First-principles data

LaCuZn12 [Fm-3c]
functional: r2SCAN
shear modulus: 65 GPa
Young's modulus: 160 GPa

LiCdInP2 [P-4m2]
functional: r2SCAN
shear modulus: 38 GPa
Young's modulus: 94 GPa

rocksalt lanthanum monoarsenide [Fm-3m]
functional: r2SCAN+rVV10
shear modulus: 45 GPa
Young's modulus: 112 GPa

cubic tin(IV) oxide [Pa-3]
functional: r2SCAN+rVV10
shear modulus: 119 GPa
Young's modulus: 305 GPa
measured: SnO2 (P42/mnm): shear modulus = 101.8 GPa (single crystal, average of measured elastic constants), Young's modulus = 263 GPa (298 K)

BaCd17Pb [R3m]
functional: r2SCAN
shear modulus: 18 GPa
Young's modulus: 47 GPa

Cd4InGaAs2S4 [Cm]
functional: r2SCAN+rVV10
shear modulus: 22 GPa
Young's modulus: 59 GPa

AuIn5S8 [F-43m]
functional: r2SCAN
shear modulus: 22 GPa
Young's modulus: 61 GPa

LaInW2O8 [I-4]
functional: r2SCAN
shear modulus: 24 GPa
Young's modulus: 65 GPa

MgBeS2 [P4_12_12]
functional: r2SCAN
shear modulus: 24 GPa
Young's modulus: 65 GPa

KAcTe2 [P6_3/mmc]
functional: r2SCAN+rVV10
shear modulus: 15 GPa
Young's modulus: 38 GPa

RhGa3 [Cmcm]
functional: r2SCAN
shear modulus: 41 GPa
Young's modulus: 110 GPa

NdScTe6 [Pmmn]
functional: r2SCAN+rVV10
shear modulus: 23 GPa
Young's modulus: 59 GPa

Li4MgZr15N20 [I4/m]
functional: r2SCAN
shear modulus: 161 GPa
Young's modulus: 391 GPa

Sc2CSe [R-3m]
functional: r2SCAN
shear modulus: 87 GPa
Young's modulus: 211 GPa

ScHf2Pt3SnGeBi [Imm2]
functional: r2SCAN
shear modulus: 61 GPa
Young's modulus: 160 GPa

ZrTiO4 [P2/c]
functional: r2SCAN
shear modulus: 47 GPa
Young's modulus: 130 GPa
measured: ZrTiO4 (alloy, Pbcn): Young's modulus = 161 GPa (impulse excitation on ceramics of several porosities)

MgSn2S4 [Fd-3m]
functional: r2SCAN+rVV10
shear modulus: 8 GPa
Young's modulus: 23 GPa

beta-MoGe2 [I4/mmm]
functional: r2SCAN
shear modulus: 151 GPa
Young's modulus: 353 GPa

Lu2IBr5 [P4_322]
functional: r2SCAN
shear modulus: 3 GPa
Young's modulus: 7 GPa

K5(O2)Br3 [Pcca]
functional: r2SCAN+rVV10
shear modulus: 9 GPa
Young's modulus: 24 GPa

WAl [P4/nmm]
functional: r2SCAN
shear modulus: 124 GPa
Young's modulus: 308 GPa

3C-carborundum [F-43m]
functional: r2SCAN
shear modulus: 203 GPa
Young's modulus: 470 GPa
measured: shear modulus = 168.3 GPa (β, cubic), Young's modulus = 480 GPa (β, single crystal, whisker)

FeSeS [P21/c]
functional: r2SCAN+rVV10
shear modulus: 119 GPa
Young's modulus: 280 GPa

KNaTiCl6 [P2_1]
functional: r2SCAN+U+rVV10
shear modulus: 7 GPa
Young's modulus: 18 GPa

MoSI [F-43m]
functional: r2SCAN
shear modulus: 34 GPa
Young's modulus: 83 GPa

enargite-type copper(I) tetrathiophosphate
functional: r2SCAN+rVV10
shear modulus: 39 GPa
Young's modulus: 103 GPa

FeCoB2 [Pmc2_1]
functional: PBEsol
shear modulus: 148.8 GPa
Young's modulus: 387 GPa

AgAuHg [Ama2]
functional: r2SCAN+rVV10
shear modulus: 19 GPa
Young's modulus: 53 GPa

CdI2-type palladium ditelluride
functional: r2SCAN+rVV10
shear modulus: 27 GPa
Young's modulus: 71 GPa

LiTi3Pt2O [Fd-3m]
functional: r2SCAN
shear modulus: 71 GPa
Young's modulus: 188 GPa

Sr4Ca2V5MoO18 [P4/mmm]
functional: r2SCAN
shear modulus: 107 GPa
Young's modulus: 271 GPa

OsPTe [P21/c]
functional: r2SCAN+rVV10
shear modulus: 116 GPa
Young's modulus: 283 GPa